DFT results

| Compound | Space group | System | Theory | Result | experimental value |
|---|---|---|---|---|---|
| TiMoAl4 | P2/c | - | DFT (PBEsol) | formation energy -0.23 eV/atom | - |
| NiFe | R-3m, rhombohedral | +1% (0001) biaxial strain | EAM (force field) | volume 10.8 Å³/atom | unstrained NiFe (P4/mmm): volume = 11.49 Å³/atom (diffraction) |
| Ag2MnFeO3 | P212121 | - | PBE+U | lattice constant a 6.425 Å; lattice constant b 6.648 Å; lattice constant c 10.18 Å | - |
| trigonal Te | - | uniaxial strain ε = +1% along [11-20] | PBE+D3(BJ) | lattice constant a 4.312 Å; lattice constant c 5.959 Å; density 6.584 g/cm³; mean distance to the nearest neighbour 2.914 Å; shortest distance from Te to its first shell of neighbours 2.914 Å; longest distance from Te to its first shell of neighbours 2.917 Å | unstrained Te (P3121): a = 4.458, c = 5.925 Å (diffraction); unstrained Te (hexagonal (trigonal symmetry), P3121): density = 6.24 g/cm³ (298 K) |
| rocksalt TiN | - | - | DFT (PBE) | density of states within about 0.2 eV of the Fermi level 0.425 states/eV per atom; mean Fermi velocity 7.023 10⁵ m/s | - |
| AgCu₂Al | R3m, rhombohedral | - | DFT (PBEsol) | density 7.885 g/cm³; mean distance to the nearest neighbour 2.570 Å; lattice constant a 2.748 Å; lattice constant c 25.30 Å; mean distance from the Ag site to its 12 nearest neighbours 2.749 Å | - |
| LiFePO₄ | Fdd2, orthorhombic | spin-polarized, FM | DFT (PBE) | lattice constant a 5.674 Å; lattice constant b 11.26 Å; lattice constant c 9.366 Å; density 3.503 g/cm³; mean distance to the nearest neighbour 1.704 Å | LiFePO4 (triphyline, Pnma): density = 3.58 g/cm³ (Fe end member, specific gravity) |
| SiO₂ | Fddd, orthorhombic | uniaxial strain ε = +1% along [100] | non-SCC DFTB (tight binding) | energy relative to the unstrained cell 0.498 meV/atom; uniaxial stress, positive in tension 1.234 GPa | - |